{"formula": "GeSi4C", "sg": "P3m1", "case": "(11-20) surface, 5.4 Å film", "xc": "r²SCAN", "density of states N(E) averaged over approximately EF ± 0.2 eV [states/eV per atom]": 0.197}
{"formula": "PdSn4", "sg": "Ccce, orthorhombic", "case": "(001) facet, 9.6 Å thick film", "xc": "GGA-PBE", "density of states N(E) averaged over approximately EF ± 0.2 eV [states/eV per atom]": 0.503}
{"formula": "TaWMo2Si8", "sg": "Cmm2, orthorhombic", "case": "(010) facet, 3.9 Å thick film", "xc": "revPBE", "density of states N(E) averaged over approximately EF ± 0.2 eV [states/eV per atom]": 1.073}
{"formula": "MoTiC2", "sg": "P-6m2, hexagonal", "case": "(11-20) facet, 5.4 Å thick film", "xc": "RPBE", "remark": "doubtful: the cells may differ in a second way, such as a distortion that only some of them made, so their differences needn't come from the stated change", "density of states N(E) averaged over approximately EF ± 0.2 eV [states/eV per atom]": 0.495}
{"formula": "CuSnO2", "sg": "P4mm, tetragonal", "case": "sheet, 4-layer", "xc": "PBE+D3(BJ)", "remark": "doubtful", "density of states N(E) averaged over approximately EF ± 0.2 eV [states/eV per atom]": 0.407}
{"formula": "dihafnium sulfide", "sg": "P63/mmc, hexagonal", "case": "(10-10) facet, 8.8 Å thick film", "xc": "GGA-PBEsol", "density of states N(E) averaged over approximately EF ± 0.2 eV [states/eV per atom]": 0.907}
{"formula": "Nb2CN", "sg": "R-3m, rhombohedral", "case": "(11-20) facet, 9.5 Å thick film", "xc": "GGA-PBEsol", "density of states N(E) averaged over approximately EF ± 0.2 eV [states/eV per atom]": 0.484}
{"formula": "PtPdSi2", "sg": "Pmn21, orthorhombic", "xc": "GGA-PBEsol", "density of states N(E) averaged over approximately EF ± 0.2 eV [states/eV per atom]": 0.243}
{"formula": "NiFe", "sg": "R-3m, rhombohedral", "case": "(10-10) facet, 5.0 Å thick film", "xc": "GGA-PBE", "density of states N(E) averaged over approximately EF ± 0.2 eV [states/eV per atom]": 1.045, "spin polarisation in the vicinity of the Fermi level [%]": -67.68, "max. atomic spin moment ms [Bohr magnetons]": 3.054}
{"formula": "Fe2Co3Al", "sg": "P4/mmm, tetragonal", "xc": "GGA-PBE", "density of states N(E) averaged over approximately EF ± 0.2 eV [states/eV per atom]": 0.455, "GH [GPa]": 97.50, "Hill Young's modulus EH [GPa]": 247.8, "C11 [GPa]": 260.1, "C12 [GPa]": 139.9, "C13 [GPa]": 138.2}
{"formula": "L10 NiCu", "xc": "r²SCAN", "remark": "doubtful", "density of states N(E) averaged over approximately EF ± 0.2 eV [states/eV per atom]": 1.099}
{"formula": "Co2B", "sg": "I4/mcm", "lab value": "ordered moment 0.8 μB (tetragonal CuAl2-type, for Co)", "xc": "GGA-PBEsol", "density of states N(E) averaged over approximately EF ± 0.2 eV [states/eV per atom]": 1.063, "spin polarisation in the vicinity of the Fermi level [%]": -49.62, "max. atomic spin moment ms [Bohr magnetons]": 0.902}
{"formula": "Cu3Al", "sg": "P21/m", "case": "(010) surface, 5.4 Å film", "xc": "PBE+D3", "remark": "doubtful", "density of states N(E) averaged over approximately EF ± 0.2 eV [states/eV per atom]": 0.311}
{"formula": "anti-CdI2-type ditantalum carbide", "case": "(10-10) facet, 8.0 Å thick film", "xc": "GGA-PBEsol", "density of states N(E) averaged over approximately EF ± 0.2 eV [states/eV per atom]": 0.821}
{"formula": "PtIn2", "sg": "Fm-3m", "xc": "GGA-PBE", "density of states N(E) averaged over approximately EF ± 0.2 eV [states/eV per atom]": 0.394, "average vF [10⁵ m/s]": 11.02}
{"formula": "mercury(II) telluride", "sg": "I-4m2, tetragonal", "case": "(100) facet, 11.8 Å thick film", "xc": "r2SCAN+rVV10", "density of states N(E) averaged over approximately EF ± 0.2 eV [states/eV per atom]": 0.299}
{"formula": "YSc2N3", "sg": "I4/mmm", "xc": "GGA-PBEsol", "density of states N(E) averaged over approximately EF ± 0.2 eV [states/eV per atom]": 0.025}
{"formula": "HfSiO", "sg": "P4/nmm, tetragonal", "case": "(100) facet, 4.9 Å thick film", "xc": "rev-vdW-DF2", "remark": "doubtful", "density of states N(E) averaged over approximately EF ± 0.2 eV [states/eV per atom]": 0.278}
{"formula": "Fe4Ni3", "sg": "C2/m", "case": "(110) surface, 7.9 Å film", "xc": "RPBE", "density of states N(E) averaged over approximately EF ± 0.2 eV [states/eV per atom]": 1.023, "spin polarisation in the vicinity of the Fermi level [%]": -67.69, "max. atomic spin moment ms [Bohr magnetons]": 2.834}
{"formula": "TiSnSe4", "sg": "P2/m, monoclinic", "case": "sheet, 2-layer", "xc": "LDA", "density of states N(E) averaged over approximately EF ± 0.2 eV [states/eV per atom]": 0.234}
{"formula": "TiNbGeSi3", "sg": "C2, monoclinic", "case": "(100) facet, 6.3 Å thick film", "xc": "GGA-PBEsol", "density of states N(E) averaged over approximately EF ± 0.2 eV [states/eV per atom]": 0.607}
{"formula": "CSi3", "sg": "R3m, rhombohedral", "case": "(11-20) facet, 5.0 Å thick film", "xc": "GGA-PBEsol", "density of states N(E) averaged over approximately EF ± 0.2 eV [states/eV per atom]": 0.355}
{"formula": "TiW", "sg": "Cmmm", "case": "(010) surface, 9.1 Å film", "xc": "GGA-PBEsol", "density of states N(E) averaged over approximately EF ± 0.2 eV [states/eV per atom]": 1.476}
{"formula": "TiGeSi", "sg": "Fdd2", "case": "(010) surface, 8.6 Å film", "xc": "GGA-PBEsol", "density of states N(E) averaged over approximately EF ± 0.2 eV [states/eV per atom]": 0.886}